First-principles data

At the PBE level, cubic AlN(110) surface in F-43m, no. 216 (15.5 Å thin film) shows a calculated smallest direct gap of 2.899 eV. In experiments on AlN (F-43m), the smallest direct gap is 5.93 eV (film, spectroscopic ellipsometry).

At the r²SCAN level, trigonal BInP$_2$(11-20) surface in P3m1, no. 156 (5.4 Å thin film) (remark: doubtful: the gap is so narrow that the bands may be crossed or inverted) shows a calculated smallest direct gap of 0.343 eV.

According to HSEsol, rhombohedral ordered Mg$_{0.5}$Cd$_{0.5}$S(11-20) surface in R3m, no. 160 (6.1 Å thin film) has a calculated smallest direct gap of 3.382 eV.

According to vdW-DF-cx, wurtzite InN(11-20) surface in P6$_3$mc, no. 186 (3.5 Å thin film) has a calculated smallest direct gap of 1.504 eV. Measurements on bulk InN (P63mc) find a band gap of 0.7 eV (photoluminescence).